{"formula": "ScNiP", "sg": "Pnma", "case": "axes b < a < c", "xc": "r2SCAN meta-GGA", "lattice constant a [Å]": 6.326, "lattice constant b [Å]": 3.730, "lattice constant c [Å]": 7.034}
{"formula": "polar orthorhombic (Pca21) Hf0.5Zr0.5O2 with Ba on 3.12% of the cation sites and compensating vacancies on 1.56% of the O sites", "case": "(001) film at 0% biaxial strain, one quasi-random Zr16Hf15BaO63 cell", "xc": "r2SCAN meta-GGA", "remark": "not checked against measurements", "lattice constant a [Å]": 5.288, "lattice constant b [Å]": 5.054, "lattice constant c [Å]": 5.106}
{"formula": "Er-doped polar orthorhombic Hf₀.₅Zr₀.₅O₂ (Pca2₁) with Er on 6.25% of cation sites and charge-compensating vacancies on 1.56% of O sites", "case": "(001) film at 0% biaxial strain, one quasi-random Hf15Zr15Er2O63 cell", "xc": "DFT-LDA", "remark": "not checked against measurements", "lattice constant a [Å]": 5.206, "lattice constant b [Å]": 5.011, "lattice constant c [Å]": 5.041}
{"formula": "Pca2₁ ZrO₂ with Ca on 3.12% and Nb on 6.25% of the cation sites", "case": "stress-free, one quasi-random Zr29Nb2CaO64 cell", "xc": "HSE06 hybrid DFT", "remark": "not checked against measurements", "lattice constant a [Å]": 5.271, "lattice constant b [Å]": 5.053, "lattice constant c [Å]": 5.084}
{"formula": "rock salt AlN with La on 8.33% of the cation sites", "case": "stress-free, one quasi-random Al44La4N48 cell", "xc": "r2SCAN meta-GGA", "remark": "not checked against measurements", "lattice constant a [Å]": 4.224}
{"formula": "zinc blende AlN co-doped with 16.7% Ca and 8.33% Ta on the cation sites", "case": "stress-free, one quasi-random Al36Ca8Ta4N48 cell", "xc": "r2SCAN meta-GGA", "remark": "not checked against measurements", "lattice constant a [Å]": 4.546}
{"formula": "polar orthorhombic (Pca21) ZrO₂ with Ti on 6.25% of the cation sites", "case": "(111) film at +2% biaxial strain, one quasi-random Zr30Ti2O64 cell", "xc": "r2SCAN meta-GGA", "remark": "not checked against measurements", "lattice constant a [Å]": 5.352, "lattice constant b [Å]": 5.087, "lattice constant c [Å]": 5.108}
{"formula": "cubic zinc-blende AlN with 16.7% of the cations substituted by Sb", "case": "stress-free, one quasi-random Al40Sb8N48 cell", "xc": "r2SCAN meta-GGA", "remark": "not checked against measurements", "lattice constant a [Å]": 4.500}
{"formula": "wurtzite AlN with Sc on 8.33% of the cation sites", "case": "(0001) film at +2% biaxial strain, one quasi-random Al44Sc4N48 cell", "xc": "DFT-LDA", "remark": "not checked against measurements", "lattice constant a [Å]": 3.188, "lattice constant c [Å]": 4.868}
{"formula": "perovskite-type BaTiO₃", "case": "(110) film at -2% biaxial strain, space group Amm2, pseudocubic axes a ≤ b", "xc": "DFT-LDA", "remark": "not checked against measurements", "lattice constant a [Å]": 3.935, "lattice constant b [Å]": 3.935, "lattice constant c [Å]": 3.869, "volume per formula unit [Å³]": 59.87, "mean bond angle at the anions that join octahedra [degrees]": 174.9, "largest deviation of a cell angle from 90° [degrees]": 1.9}
{"formula": "180° domain wall on the (101̄0) plane in wurtzite Al₀.₇₄₁Mg₀.₁₃₀Zr₀.₁₃₀N", "case": "the zigzag inversion boundary IDB*, one random arrangement of 216 sites", "xc": "r2SCAN+rVV10", "lattice constant a (of a single domain) [Å]": 3.216, "lattice constant c (of a single domain) [Å]": 5.008}
{"formula": "rock-salt Al₀.₇₅Sc₀.₂₅N co-doped with 2.08 at.% Ca and 2.08 at.% Hf (cation basis)", "case": "stress-free, one quasi-random Al34Sc12HfCaN48 cell", "xc": "DFT-LDA", "remark": "not checked against measurements", "lattice constant a [Å]": 4.168}
{"formula": "RhHg2", "sg": "P4/mmm", "xc": "DFT (PBEsol)", "lattice constant a [Å]": 4.562, "lattice constant c [Å]": 2.988, "experiment": "a = 4.551, c = 2.998 Å (PtHg2 type)"}
{"formula": "layered hexagonal (held flat) AlN with B on 4.17% of the cation sites", "case": "stress-free, one quasi-random Al46B2N48 cell", "xc": "r2SCAN+rVV10", "remark": "not checked against measurements", "lattice constant a [Å]": 3.247, "lattice constant c [Å]": 4.197}
{"formula": "Co-doped polar orthorhombic ZrO₂ (Pca2₁) with Co on 9.38% of cation sites and charge-compensating vacancies on 4.69% of O sites", "case": "stress-free, one quasi-random Zr29Co3O61 cell", "xc": "DFT (PBEsol)", "remark": "not checked against measurements", "lattice constant a [Å]": 5.226, "lattice constant b [Å]": 5.036, "lattice constant c [Å]": 5.091}
{"formula": "polar orthorhombic (Pca21) HfO2 with Sc on 6.25% of the cation sites and Ta on 6.25% of the cation sites", "case": "stress-free, one quasi-random Hf28Sc2Ta2O64 cell", "xc": "r2SCAN+rVV10", "remark": "not checked against measurements", "lattice constant a [Å]": 5.223, "lattice constant b [Å]": 5.006, "lattice constant c [Å]": 5.035}
{"formula": "ZnO, layered hexagonal, buckling suppressed by constraint, Mg dopant on 41.7% of cation sites", "case": "stress-free, one quasi-random Zn28Mg20O48 cell", "xc": "r2SCAN+rVV10", "remark": "not checked against measurements", "lattice constant a [Å]": 3.447, "lattice constant c [Å]": 4.306}
{"formula": "Gd-substituted Al₀.₆₇Sc₀.₃₃N in the rocksalt structure (Gd cation-site fraction 12.5%)", "case": "stress-free, one quasi-random Al26Sc16Gd6N48 cell", "xc": "DFT (PBEsol)", "remark": "not checked against measurements", "lattice constant a [Å]": 4.365}
{"formula": "polar orthorhombic (Pca21) HfO2 with Y on 6.25% of the cation sites and compensating vacancies on 1.56% of the O sites", "case": "(001) film at -2% biaxial strain, one quasi-random Hf30Y2O63 cell", "xc": "r2SCAN meta-GGA", "remark": "not checked against measurements", "lattice constant a [Å]": 5.156, "lattice constant b [Å]": 4.945, "lattice constant c [Å]": 5.155}
{"formula": "Mg-doped rocksalt GaN with 12.5% cation substitution and charge-compensating vacancies on 4.17% of the nitrogen sites", "case": "stress-free, one quasi-random Ga42Mg6N46 cell", "xc": "DFT (PBEsol)", "remark": "not checked against measurements", "lattice constant a [Å]": 4.252}
{"formula": "cubic zinc-blende ZnO with 8.33% of the cations substituted by Ca", "case": "stress-free, one quasi-random Zn44Ca4O48 cell", "xc": "DFT-LDA", "remark": "not checked against measurements", "lattice constant a [Å]": 4.536}
{"formula": "wurtzite AlN with Mg on 37.5% of the cation sites and W on 12.5% of the cation sites", "case": "stress-free, one quasi-random Al24Mg18W6N48 cell", "xc": "DFT (PBEsol)", "remark": "not checked against measurements", "lattice constant a [Å]": 3.282, "lattice constant c [Å]": 4.981}
{"formula": "W₅Si₃", "sg": "I4/mcm", "xc": "r2SCAN meta-GGA", "lattice constant a [Å]": 9.6183, "lattice constant c [Å]": 4.9405, "experiment": "a = 9.645 Å (tetragonal)"}
{"formula": "GaN, layered hexagonal, buckling suppressed by constraint, In dopant on 33.3% of cation sites", "case": "clamped to the wurtzite phase's (0001) plane at +2% biaxial strain, one quasi-random Ga32In16N48 cell", "xc": "r2SCAN+rVV10", "remark": "not checked against measurements", "lattice constant a [Å]": 3.361, "lattice constant c [Å]": 5.033}
{"formula": "Zr₂TlC MAX phase", "xc": "r2SCAN meta-GGA", "lattice constant a [Å]": 3.380, "lattice constant c [Å]": 15.002, "experiment": "a = 3.36, c = 14.78 Å (M2AX (211 MAX phase))"}
{"formula": "wurtzite GaN with Ca on 8.33% of the cation sites and Zr on 8.33% of the cation sites", "case": "(0001) film at -2% biaxial strain, one quasi-random Ga40Ca4Zr4N48 cell", "xc": "DFT-LDA", "remark": "not checked against measurements", "lattice constant a [Å]": 3.174, "lattice constant c [Å]": 5.263}
{"formula": "8-formula-unit anatase TiO₂ supercell with 1 Si substituted for Ti", "case": "stress-free, space group P-42m, the ideal anatase cell's axes a ≤ b", "xc": "r2SCAN+rVV10", "remark": "not checked against measurements", "lattice constant a [Å]": 3.731, "lattice constant b [Å]": 3.731, "lattice constant c [Å]": 9.452, "volume per formula unit [Å³]": 32.90}
{"formula": "(Zn, F) co-doped anatase TiO₂ (1 Zn_Ti + 2 F_O in 8 f.u.)", "case": "lowest arrangement found, stress-free, space group P-42m, the ideal anatase cell's axes a ≤ b", "xc": "DFT (PBEsol)", "remark": "not checked against measurements", "lattice constant a [Å]": 3.799, "lattice constant b [Å]": 3.799, "lattice constant c [Å]": 9.574, "volume per formula unit [Å³]": 34.54}
{"formula": "wurtzite GaN with 41.7% Sc on the cation sublattice, the Sc atoms filling neighboring basal planes in turn", "case": "stress-free, Ga28Sc20N48 cell", "xc": "r2SCAN+rVV10", "lattice constant a [Å]": 3.307, "lattice constant c [Å]": 5.296}
{"formula": "SrTiO₃-based perovskite alloy with 1 La on the Sr sublattice and 1 Al on the Ti sublattice per 4 formula units", "case": "lowest arrangement found, stress-free, space group P2, pseudocubic axes a ≤ b ≤ c", "xc": "r2SCAN+rVV10", "remark": "not checked against measurements", "lattice constant a [Å]": 3.852, "lattice constant b [Å]": 3.853, "lattice constant c [Å]": 3.891, "volume per formula unit [Å³]": 57.75, "mean bond angle at the anions that join octahedra [degrees]": 172.5, "largest deviation of a cell angle from 90° [degrees]": 0.1}
{"formula": "wurtzite Zn0.67Mg0.33O with Ca on 8.33% of the cation sites", "case": "stress-free, one quasi-random Zn28Mg16Ca4O48 cell", "xc": "r2SCAN meta-GGA", "remark": "not checked against measurements", "lattice constant a [Å]": 3.296, "lattice constant c [Å]": 5.182}
{"formula": "Re₃As₇", "sg": "Im3̄m", "xc": "r2SCAN meta-GGA", "lattice constant a [Å]": 8.794, "experiment": "a = 8.714 Å (diffraction)"}